{"formula": "(101̄1)-oriented rhombohedral PtCu₄ surface", "sg": "R3̄m", "case": "thickness t = 4.5 Å", "xc": "GGA-PBEsol", "remark": "doubtful: the k-mesh, or the interpolation on it, may be too coarse", "density of states within about 0.2 eV of the Fermi level [states/eV per atom]": 0.415}
{"formula": "monoclinic IrPt₂Pd₂Ni₃Si₄", "sg": "Pm", "xc": "SevenNet-0 (machine-learned potential)", "formation energy [eV/atom]": -0.63}
{"formula": "wurtzite CdSe", "case": "Fᵢ×, 36-atom supercell, Cd-rich conditions", "xc": "SevenNet-0+D3(BJ) (machine-learned potential)", "formation energy [eV]": -2.13}
{"formula": "InGaSe₂", "case": "Cd_{In} in a sheet, 1 in every 9 substituted", "xc": "LDA", "remark": "doubtful", "work function [eV]": 5.93}
{"formula": "LaBi3", "sg": "Pm-3m", "xc": "r²SCAN", "remark": "doubtful", "density of states within about 0.4 eV of the Fermi level [states/eV per atom]": 0.518}
{"formula": "orthorhombic Ga₂AlP₃", "sg": "Imm2", "xc": "GGA-PBE", "lattice constant a [Å]": 3.897, "lattice constant b [Å]": 11.68, "lattice constant c [Å]": 5.503, "density [g/cm³]": 3.437, "mean distance to the nearest neighbour [Å]": 2.382, "shortest distance between two atoms [Å]": 2.381}
{"formula": "(010)-oriented monoclinic ZrTaN₂ surface", "sg": "C2/m", "case": "thickness t = 6.1 Å", "xc": "GGA-PBEsol", "density of states within about 0.2 eV of the Fermi level [states/eV per atom]": 0.498}
{"formula": "(112̄0)-oriented trigonal CaGe₂ surface", "sg": "P3̄m1", "case": "thickness t = 14.2 Å", "xc": "rev-vdW-DF2", "remark": "doubtful: it includes the strain energy of another functional's geometry", "surface energy [J/m2]": 0.84}
{"formula": "1T-TiSe₂", "sg": "P3̄m1", "case": "ultrathin sheet, 1-layer slab", "xc": "rev-vdW-DF2", "work function [eV]": 5.48}
{"formula": "monoclinic BiSbSe₂I₂", "sg": "P2₁/m", "case": "ultrathin sheet, N = 2 layers", "xc": "HSEsol", "ionization energy [eV]": 6.32}
{"formula": "epsilon-GaSe", "xc": "HSE06@PBE", "calculated smallest direct gap [eV]": 1.492, "observed": "smallest direct gap 2.13 eV (10 K, quoted from Cingolani 1988)"}
{"formula": "orthorhombic ZnAl₂P₂I₂", "sg": "Fmm2", "xc": "PET-MAD-S 1.6+D3(BJ) (machine-learned potential)", "remark": "without LO-TO splitting", "highest zone-center phonon frequency [cm-1]": 462}
{"formula": "NbP", "sg": "I41md", "case": "(110) surface, 4.7 Å film", "xc": "PET-MAD-S 1.6+D3(BJ) (machine-learned potential)", "surface energy [J/m2]": 2.48}
{"formula": "Ga2AlSbAs2", "sg": "Cm", "xc": "optB88-vdW", "remark": "doubtful: it includes the strain energy of another functional's geometry", "energy of mixing from Ga2AlSb3 and Ga2AlAs3 in the Cm structure [meV/atom]": 18.57}
{"formula": "orthorhombic IrNiSi₂", "sg": "Pmn2₁", "xc": "GGA-PBE", "volume [Å³/atom]": 13.5}
{"formula": "(110)-oriented tetragonal Ti₂PtAu surface", "sg": "P4/mmm", "case": "thickness t = 8.0 Å", "xc": "GGA-PBEsol", "surface energy [J/m2]": 1.91}